Within PBEsol, Y3RhAgPdGa3 (#174) (+1.5% uniaxial strain along [11-20]) is found to have a V/N of 19.4 Å³/atom.

Pd2NiSi4 (C2/m) (+1.6% uniaxial strain along [100]) was studied in HSE06, where its V/N equals 14.7 Å³/atom.

Ti3Sn (#59) (-1% uniaxial strain along [001]) was studied in PET-MAD-S 1.6 (machine-learned potential), where its V/N equals 17.9 Å³/atom.

YCdAsO (#129) was studied in HSE06, where its V/N equals 19.0 Å³/atom.

Cs3RbLi2BiAs (#156) was studied in MACE-MPA-0 (machine-learned potential), where its V/N equals 42.6 Å³/atom.

Within HSE06, MnAl2TiO6 (#146) (remark: not the ground state) is found to have a V/N of 9.5 Å³/atom.

TiW2TaSi4 (#25) was studied in PET-OMAD-S (machine-learned potential), where its V/N equals 14.7 Å³/atom.

Within MS-PBEl, V3Pb (#63) is found to have a V/N of 15.9 Å³/atom. Experimentally, V3Pb (Pm-3n) has a volume of 15.04 Å³/atom (diffraction).